{"formula": "NiPdGe2", "sg": "Pmc2_1, orthorhombic", "xc": "r²SCAN", "formation energy [eV atom⁻¹]": -0.34}
{"formula": "SnCdP2 chalcopyrite", "xc": "GGA-PBE", "density [g/cm³]": 4.646, "mean nearest-neighbour distance [angstrom]": 2.561, "lattice parameter along the a axis [angstrom]": 5.979, "c [angstrom]": 11.72, "mean interatomic distance between phosphorus and its 4 nearest neighbouring atoms [angstrom]": 2.572, "experimental value": "density 4.853 g/cm³ (chalcopyrite, X-ray), a = 5.9 Å"}
{"formula": "Heusler SnRh2Mn(110)", "sg": "Fm-3m, cubic", "case": "8.8 Å thick film", "xc": "r²SCAN", "net spin moment [μ_B/atom]": 1.20}
{"formula": "ordered Cd0.5Hg0.5Te(11-20)", "sg": "R3m, rhombohedral", "case": "4.6 Å thick film", "xc": "GGA-PBEsol", "ionization potential [eV]": 5.18}
{"formula": "ZnBaOS(100)", "sg": "Cmcm, orthorhombic", "case": "3.9 Å thick film", "xc": "optB88-vdW", "electron affinity [eV]": 1.49}
{"formula": "PbZnMnTi", "sg": "Pmm2, orthorhombic", "xc": "GGA-PBEsol", "mean atomic volume [Å3/atom]": 16.9}
{"formula": "SnGe3Si2N8", "sg": "Pm, monoclinic", "case": "neutral N interstitial, 28-site supercell, all Δμ = 0 relative to the elemental phases", "xc": "MACE-MPA-0+D3(BJ) (machine-learned potential)", "ΔEf [eV]": 3.58}
{"formula": "K2Al2ZrO6", "sg": "R-3m", "xc": "GGA-PBE", "remark": "doubtful", "directionally averaged hole effective mass (harmonic mean) [m0]": 1.788}
{"formula": "CoFeSi4(11-20)", "sg": "R-3m, rhombohedral", "case": "3.8 Å thick film", "xc": "SevenNet-l3i5 (machine-learned potential)", "surface formation energy [J m⁻²]": 1.78}
{"formula": "ordered Mg0.4Zn0.6O", "sg": "Cm, monoclinic", "xc": "r²SCAN", "lattice parameter along the a axis [angstrom]": 10.67, "lattice constant b [angstrom]": 3.232, "c [angstrom]": 7.891}
{"formula": "AgLiS", "sg": "I4/mmm, tetragonal", "xc": "r²SCAN", "electron effective mass [m0]": 0.37}
{"formula": "ordered Mg0.5Cd0.5Se(11-20)", "sg": "R3m, rhombohedral", "case": "10.8 Å thick film", "xc": "r²SCAN", "theoretical VBM–CBM gap [eV]": 2.35}
{"formula": "Mg2Cd3Te5", "sg": "Cm", "case": "neutral Te vacancy (site 2 of 5), 30-atom cell, from the pure elements", "xc": "MACE-MPA-0 (machine-learned potential)", "ΔEf [eV]": 3.22}
{"formula": "MoPt", "sg": "Pmma", "case": "(100) surface, 6.7 Å film", "xc": "GGA-PBE", "electronic density of states near the Fermi level (within about 0.2 eV) [states/eV per atom]": 1.157}
{"formula": "NbTi2N3(001)", "sg": "I4/mmm, tetragonal", "case": "19.2 Å thick film", "xc": "GGA-PBEsol", "electron work function [eV]": 3.28}
{"formula": "omega-phase Ti(10-10)", "case": "10.6 Å thick film", "xc": "SevenNet-l3i5 (machine-learned potential)", "surface formation energy [J m⁻²]": 1.64, "experimental value": "Ti (P63/mmc): mean surface energy 1.7 J/m²"}
{"formula": "AlGa4As2Sb3", "sg": "R3m, rhombohedral", "case": "neutral antisite Al on the Sb sublattice (site 3 of 3), 30 atoms per supercell", "xc": "GGA-PBE", "electronic density of states near the Fermi level (within about 0.4 eV) [states/eV per atom]": 0.186}
{"formula": "AlB2-type ZrB2", "case": "neutral vacancy on the Zr sublattice, 24 atoms per supercell", "xc": "PW91", "electronic density of states near the Fermi level (within about 0.4 eV) [states/eV per atom]": 0.188}
{"formula": "NaSb(001)", "sg": "P2_1/c, monoclinic", "case": "16.7 Å thick film", "xc": "GGA-PBE", "surface formation energy [J m⁻²]": 0.18}
{"formula": "Zn5MgS6", "sg": "Cm, monoclinic", "case": "neutral vacancy on the S sublattice (site 4 of 6), 36-site supercell, all Δμ = 0 relative to the elemental phases", "xc": "PBE+D3", "remark": "doubtful: it includes the strain energy of another functional's geometry", "ΔEf [eV]": 4.06}
{"formula": "VOClBr", "sg": "Imm2, orthorhombic", "case": "sheet, layer count 2", "xc": "PBE+D3(BJ)", "theoretical VBM–CBM gap [eV]": 0.00}
{"formula": "Bi2S2Se", "sg": "P2/m, monoclinic", "xc": "MACE-MPA-0+D3(BJ) (machine-learned potential)", "GH [GPa]": 17.63, "Young's modulus (Voigt–Reuss–Hill average) [GPa]": 45.87, "highest zone-center phonon frequency of the computed cell [cm⁻¹]": 258.4}
{"formula": "Ag", "sg": "Fm-3m", "case": "(111) surface, 9.6 Å film", "xc": "r²SCAN", "remark": "doubtful: it includes the strain energy of another functional's geometry", "surface formation energy [J m⁻²]": 0.88, "experimental value": "Ag (Fm-3m): mean surface energy 1.14 J/m² (crystal-vapour)"}
{"formula": "SnGaCu6", "sg": "P-6m2, hexagonal", "case": "Hg-on-Ga substitution, 1 of 6 replaced", "xc": "r²SCAN+rVV10", "electronic density of states near the Fermi level (within about 0.4 eV) [states/eV per atom]": 0.273}
{"formula": "InGa4P5", "sg": "Cm", "case": "neutral P vacancy (site 4 of 5), 30-atom cell", "xc": "GGA-PBEsol", "remark": "doubtful", "total magnetization of the cell [μ_B]": 0.112, "max. atomic spin moment ms [μ_B]": 0.016}
{"formula": "B4SbAs3", "sg": "P-43m, cubic", "xc": "LDA", "θD from the mean sound velocity [K]": 622.1}
{"formula": "AlAs", "case": "(110) film, ≈14 Å thick, As → Sb substitution at the outermost As sites", "xc": "HSE06@PBE", "ionization potential [eV]": 5.08}
{"formula": "Sc2AlInSi4O14", "sg": "C2", "xc": "GGA-PBE", "remark": "doubtful: it includes the strain energy of another functional's geometry", "formation energy [eV atom⁻¹]": -2.76}
{"formula": "TaP(110)", "sg": "I4_1md, tetragonal", "case": "5.9 Å thick film", "xc": "GGA-PBEsol", "remark": "doubtful: it includes the strain energy of another functional's geometry", "surface formation energy [J m⁻²]": 2.61}
{"formula": "ordered Ge0.25Si0.75(11-20)", "sg": "R3m, rhombohedral", "case": "5.9 Å film with H-terminated surfaces", "xc": "BLYP", "theoretical minimum vertical band gap [eV]": 1.676}
{"formula": "MoWS2Se2", "sg": "Pm, monoclinic", "case": "Cl-on-S substitution (site 2 of 4), 1 of 8 replaced", "xc": "LDA", "theoretical width of the largest electronic gap close to EF [eV]": 0.417, "theoretical highest occupied to lowest unoccupied eigenvalue gap [eV]": 0.000, "experimental value": "MoWS2Se2 (alloy, P63/mmc): optical gap 1.74 eV (nanostructure, UV-Vis absorbance)"}
{"formula": "galena (PbS)", "case": "(110)-oriented surface, 8.5 Å thick film", "xc": "HSE", "theoretical VBM–CBM gap [eV]": 2.10, "experimental value": "bulk PbS (Fm-3m): band gap 0.41 eV (direct)"}